Calculated properties

Formula	Symmetry	Case	Theory	Remark	Result	experimental value
ZrHfGeSiO8	#47	-	PW91	doubtful: the cell and its end members may not have kept one structure	mixing energy relative to ZrGe2SiO8 and ZrHf2SiO8 in the Pmmm structure 21.97 meV atom⁻¹	-
BiGaS3	-	2D sheet	DFT (r2SCAN)	-	computed E_gap 1.62 eV	-
InSe (indium(II) selenide)	#160	-	HSE06@PBE	-	computed E_gap 0.90 eV	band gap 1.35 eV (layered bulk crystal, polytype not specified, optical transmission)
HfTaC2	P4/mmm	(110) surface, 9.0 Å film	DFT-PBEsol	-	mean distance to the closest neighbouring atom 2.185 Å; geometric slab thickness excluding atomic radii 6.837 Å; shortest nearest-neighbor distance 2.061 Å	-
ZnWO4	P2/c	(001) surface, 10.0 Å film	DFT-PBE	-	electron affinity (EA) 4.45 eV	-
YScN2	#123	C replacing N (next to 4 Sc and 2 Y), site fraction 1/16	DFT-PBEsol	-	substitution energy E_sub 3.86 eV	-
WPI	#186	2D sheet, 1 monolayer	DFT (LDA)	-	work function φ 3.34 eV	-
fcc copper	-	neutral interstitial N, supercell of 27 atoms	RPBE	-	near-Fermi-level density of states (DOS, window half-width ≈ 0.4 eV) 0.306 states/eV per atom	-